r²SCAN+D3(BJ) run on ordered Hg0.5Zn0.5Se (P63mc, No. 186), (10-10) face, 7.2 Å thin film (remark: doubtful: it includes the strain energy of another functional's geometry) finished: surface energy per unit area = 0.39 J/m^2
r²SCAN run on SnSeS (Imma, No. 74), (110) face, 10.8 Å thin film finished: EA = 5.20 eV
PBE run on Ga4P3As (Amm2), neutral Ga-on-P antisite (site 1 of 2), 32-atom cell, from the pure elements finished: E_form = 2.27 eV
PBE run on Ge2SiC (P3m1, No. 156), Ga_Ge defect (next to 1 C), 1 out of 18 finished: lattice constant a = 3.575 Å, unit cell dimension c = 6.123 Å, mean dopant–nearest-neighbour distance = 2.031 Å, relative variation of the volume per atom = -0.570 %
PET-MAD-S 1.6 (machine-learned potential) run on LaRu2Si2 (I4/mmm, No. 139), (100) face, 8.4 Å thin film finished: surface energy per unit area = 2.04 J/m^2
MACE-MPA-0 (machine-learned potential) run on anatase titania (I41/amd, No. 141) finished: G_Hill = 55.70 GPa, Young's modulus (Voigt–Reuss–Hill average) = 151.2 GPa, elastic stiffness constant C11 = 287.4 GPa, elastic stiffness constant C12 = 160.2 GPa, elastic stiffness constant C13 = 137.1 GPa, elastic stiffness constant C33 = 190.7 GPa; vs observed: TiO2 (phase not stated): Young's modulus = 284.2 GPa (ceramic, pore-free); TiO2 (rutile, P42/mnm): shear modulus = 112.04 GPa (single crystal, 298 K, Hill average from single-crystal constants, ultrasonic pulse)
PBE+D3(BJ) run on CuPt-ordered In2AsSb (R3m), (11-20) surface, 6.7 Å film finished: IP = 4.61 eV
PBE+D3(BJ) run on ReMoS2Se2 (C2/m, No. 12), ultrathin sheet, 2-layer finished: work function Φ = 4.54 eV
PBE run on Ca2SeSO6 (Pmn21, No. 31) finished: direction-averaged hole mass m_h (harmonic mean) = 2.857 m_e, mixing enthalpy with respect to Pnma CaSeO3 and Pnma CaSO3 = 6.439 meV/atom
r²SCAN+D3(BJ) run on Mo2SeTe3 (Pm), Bi substituting for Te (site 3 of 6), 16.7% Bi finished: lattice constant a = 6.234 Å, length of lattice vector b = 3.417 Å, unit cell dimension c = 13.69 Å, avg. dopant–NN distance (3 neighbors) = 2.854 Å, relative variation of the volume per atom = -0.583 %
MACE-MPA-0 (machine-learned potential) run on Ba2SrTi3O9 (P4mm, No. 99), v_O^0 defect (site 6 of 6), 30-site supercell, all Δμ = 0 relative to the elemental phases finished: E_form = 4.78 eV
PBE run on RuNiSi2 (P21, No. 4), (001) face, 9.1 Å thin film finished: work function Φ = 4.36 eV
PBE run on CdHg5SeS5 (Pm, No. 6) finished: mean bond length at the S site for 4-fold coordination = 2.597 Å, mean bond length at the Se site for 4-fold coordination = 2.673 Å
PBEsol run on TaRuN (P4/nmm, No. 129), v_Ta^0 defect, 24-site supercell, all Δμ = 0 relative to the elemental phases (remark: doubtful: it includes the strain energy of another functional's geometry) finished: E_form = 1.89 eV
PET-OMat-S (machine-learned potential) run on NbW2 (Fmmm, No. 69), (010) face, 6.8 Å thin film finished: surface energy per unit area = 2.91 J/m^2
PBEsol run on zinc-blende ZnS (F-43m) finished: volume per atom = 19.2 A^3/atom; vs observed: volume = 19.78 Å³/atom (diffraction)
PET-OMat-S (machine-learned potential) run on TaWMoS6 (Cm, No. 8), v_S^0 defect (site 3 of 6), 27-site supercell, all Δμ = 0 relative to the elemental phases (remark: doubtful: it includes the strain energy of another functional's geometry) finished: E_form = 3.05 eV
MACE-MPA-0 (machine-learned potential) run on B2AlAsSb2 (P3m1), Se substituting for Sb (4-fold site), 1 in 8 finished: substitution energy E_sub = 0.19 eV
PBE run on gallium sesquisulfide (R-3, No. 148) finished: volume per atom = 19.4 A^3/atom; vs observed: Ga2S3 (Cc): volume = 21.34 Å³/atom (294 K, diffraction)
r²SCAN run on TaTi2C2Si (P-6m2, No. 187) finished: lattice constant a = 3.104 Å, unit cell dimension c = 17.66 Å
HSE06@PBE run on In4TeSe2S (Cm, No. 8), ultrathin sheet, 1 monolayer finished: theoretical E_gap = 2.00 eV
WC run on FePt4Co2Ni (P-4m2, No. 115) finished: net magnetic moment μ = 1.04 μB per atom
PBE run on mercuric sulfide (P63mc, No. 186), (10-10) face, 7.2 Å thin film finished: EA = 4.61 eV
PBEsol run on CoNiAl3 (R3m, No. 160), Zn_Ni defect, 14.3% Zn-doped finished: density of states within about 0.4 eV of the Fermi energy = 0.784 states/eV per atom, degree of spin polarisation around E_F = -29.45 %, largest on-site spin moment = 1.138 Bohr magnetons